Computed values

Ba2ZrSnO6 in Fm-3m by r²SCAN (remark: doubtful) -> hole effective mass (harmonic mean over directions) 1.229 m₀
Ge2Si3 in No. 160, +2% biaxial strain in the (0001) plane by GFN1-xTB (tight binding) -> hole effective mass (harmonic mean over directions) 0.281 m₀, elastic strain energy 8.814 meV atom⁻¹, ⟨σ∥⟩ (tension positive) 2.972 GPa
monoclinic aluminium niobate, +1.5% biaxial strain in the (100) plane by GGA-PBE (remark: doubtful) -> hole effective mass (harmonic mean over directions) 3.166 m₀
SnPtS4 in P2/m by PBE+D3(BJ) -> hole effective mass (harmonic mean over directions) 0.498 m₀
beta-Si3N4 in P63/m by WC -> hole effective mass (harmonic mean over directions) 0.970 m₀
beta-indium monoselenide in No. 194, -3% biaxial strain in the (0001) plane by PBE+D3(BJ) -> hole effective mass (harmonic mean over directions) 0.227 m₀, elastic strain energy 13.56 meV atom⁻¹, ⟨σ∥⟩ (tension positive) -2.562 GPa; vs lab value: unstrained InSe (gamma-rhombohedral, R3m): hole mass 0.17 m_e (along c, quoted measured value from earlier work)
InN2Sc in No. 156 by r2SCAN+rVV10 -> hole effective mass (harmonic mean over directions) 0.424 m₀
InO6Sr2Ta in No. 225 by mBJ -> hole effective mass (harmonic mean over directions) 1.520 m₀
rhombohedral rubidium germanium iodide in No. 160, +3% biaxial strain in the (10-10) plane, other dimensions held by vdW-DF-cx (remark: doubtful: the k-mesh, or the interpolation on it, may be too coarse) -> hole effective mass (harmonic mean over directions) 0.126 m₀, elastic strain energy 7.251 meV atom⁻¹
Bi2Mg2O7 in No. 12 by LAK (remark: doubtful) -> hole effective mass (harmonic mean over directions) 1.508 m₀
Ga3InSe2Te2 in No. 156 by r2SCAN+rVV10 -> hole effective mass (harmonic mean over directions) 0.181 m₀
Ge2O8SiZr in No. 5 by GGA-PBEsol (remark: doubtful) -> hole effective mass (harmonic mean over directions) 3.917 m₀
Mo2Se3Te in P3m1, +1.5% biaxial strain in the (0001) plane, other dimensions held by PBE+D3(BJ) -> hole effective mass (harmonic mean over directions) 1.026 m₀, elastic strain energy 5.920 meV atom⁻¹, ⟨σ∥⟩ (tension positive) 2.952 GPa
lithium manganese(III) oxide in No. 70, -0.75% biaxial strain in the (001) plane by GGA-PBEsol -> hole effective mass (harmonic mean over directions) 2.145 m₀, maximum atom-resolved spin moment 3.419 Bohr magnetons, elastic strain energy 0.981 meV atom⁻¹, ⟨σ∥⟩ (tension positive) -2.150 GPa; vs lab value: unstrained LiMnO2 (Pmmn): ordered moment 3.69 μB (for Mn, 11 K, neutron powder diffraction)
PtS7SeSn3 in No. 160, +1% uniaxial strain along [0001] by GGA-PBEsol -> hole effective mass (harmonic mean over directions) 0.886 m₀, elastic strain energy 0.673 meV atom⁻¹, σ (uniaxial, tension positive) 0.936 GPa
Br6Cs2PbSn in No. 225, +1.6% uniaxial strain along [001], other dimensions held by r²SCAN -> hole effective mass (harmonic mean over directions) 0.127 m₀, elastic strain energy 1.371 meV atom⁻¹, σ (uniaxial, tension positive) 0.726 GPa
Bi2S3, sheet by SCAN -> hole effective mass (harmonic mean over directions) 1.350 m₀
SSe3W2, sheet by GGA-PBEsol -> hole effective mass (harmonic mean over directions) 0.443 m₀
HfO6Sr2Ti in No. 38 by LDA+U (remark: doubtful) -> hole effective mass (harmonic mean over directions) 1.272 m₀
soda ash in No. 12, +3.6% biaxial strain in the (100) plane, other dimensions held by GGA-PBE (remark: doubtful) -> hole effective mass (harmonic mean over directions) 3.221 m₀
silicon dioxide in No. 198, -2.4% uniaxial strain along [110] by GGA-PBEsol (remark: doubtful) -> hole effective mass (harmonic mean over directions) 2.463 m₀
Li3PS2Se2 in Fmm2 by GGA-PBE -> hole effective mass (harmonic mean over directions) 1.442 m₀, VRH shear modulus G 7.55 GPa, VRH Young's modulus 19.87 GPa
tantalum(V) oxide in No. 25 by optB88-vdW -> hole effective mass (harmonic mean over directions) 1.804 m₀
HfGeO4 in I41/a, +2.25% shear strain between [100] and [001] by r²SCAN (remark: doubtful) -> hole effective mass (harmonic mean over directions) 1.411 m₀